First-principles data

rock-salt RaSe
functional: r2SCAN+rVV10
shear modulus: 21 GPa
Young's modulus: 53 GPa

InAl2P3 (space group Cc)
functional: r2SCAN
electronic permittivity by r2SCAN: 8.00

orthorhombic TmPdGa (space group Pnma)
functional: r2SCAN
phonon-limited resistivity at 300 K along the best direction in r2SCAN, with any correction for spin-orbit coupling: 28.64 μΩ cm

orthorhombic Fe2Co5Si (space group Pbam)
functional: r2SCAN
density: 8.21 g/cm³
energy above competing phases: 91 meV/atom
cohesive energy: 4.88 eV/atom
states at Fermi level: 0.53 per eV per atom

tetragonal ScIn3S6 (space group I4_1/amd), temperature: 900, bands: hse06, carriers: holes, doping: 19
functional: AMSET without the carriers' screening of phonons (r2SCAN's bands fitted to HSE06's, with spin-orbit coupling)
mobility of holes at 900 K by AMSET: 3 cm²/(V s)
mobility of holes at 900 K by AMSET along the second-best axis: 4 cm²/(V s)
share of polar phonons in the pure crystal's scattering of holes at 900 K: 94 %
rate at which polar phonons scatter holes in the pure crystal at 900 K: 399.8 per ps
mobility with 10¹⁹ holes per cm³ at 900 K by AMSET: 3 cm²/(V s)
conductivity with 10¹⁹ holes per cm³ at 900 K by AMSET: 4 S/cm

hexagonal ZrTi2 (space group P6/mmm), (21-30) face
functional: r2SCAN
surface energy: 2.0 J/m²

Sr2Fe2O5 (space group Ima2)
functional: r2SCAN+U+rVV10
remark: without LO-TO splitting
highest zone-center phonon frequency: 699 cm⁻¹
expt.: highest zone-centre phonon 660 cm⁻¹ (Raman)

monoclinic Fe2(PO4)Cl (space group C2/c)
functional: r2SCAN+U
theoretical least direct gap: 3.07 eV

cubic Ti4WIr3 (space group Im-3m)
functional: PBEsol
theoretical band gap: 0.0 eV

monoclinic CaCoSi2 (space group P2_1/m), (101) face, NM calculation
functional: r2SCAN
surface energy: 1.2 J/m²

zinc-blende InAs (space group F-43m)
functional: r2SCAN+rVV10
lattice thermal conductivity in its best direction at 300 K by the Boltzmann equation in r2SCAN: 26.81 W/(m K)

orthorhombic Li5PSe4Cl2 (space group Amm2), (010) face
functional: r2SCAN+rVV10
surface energy: 0.3 J/m²

tetragonal Y4Bi3Te (space group I4/mmm)
functional: r2SCAN, for the best-conducting or the mean polarisation
energy of the lowest plasmon for the best-conducting or the mean polarisation: 0.87 eV

monoclinic NaNi4H8 (space group C2/m)
functional: r2SCAN
density: 3.60 g/cm³
energy above competing phases: 3 meV/atom
cohesive energy: 3.05 eV/atom
states at Fermi level: 0.21 per eV per atom

monoclinic Ge2TeS2 (space group Cc)
functional: r2SCAN+rVV10
net magnetic moment: 0.0 μB per atom

tetragonal ScTcSn4 (space group I4/mcm)
functional: r2SCAN, for the best-conducting or the mean polarisation
remark: above a zero of ε1 at 0.38 eV that is too damped to count
energy of the lowest plasmon for the best-conducting or the mean polarisation: 15.39 eV